DFT results

[r²SCAN+D3(BJ)] C12H4I4O2S4 (P-1), at 1.5 GPa: atomic volume = 15.5 A^3/atom [experimental value: C12H4I4O2S4 (P-1) at ambient pressure: volume 17.76 Å³/atom (300 K, diffraction)]
[v2-sregTM] Nb5V2 (I4/mmm), -3.6% biaxial strain in the (001) plane (remark: doubtful: the average over energy may be far from the value at the Fermi level itself, and can even change the other way): density of electronic states g(E) within roughly 0.2 eV on either side of the Fermi level = 1.478 states/eV per atom
[r²SCAN] RbHgTlCl6 (P312): bulk modulus = 15 GPa
[PBEsol] Au2CdSiS4 (I-42m): formation energy per atom = -0.30 eV per atom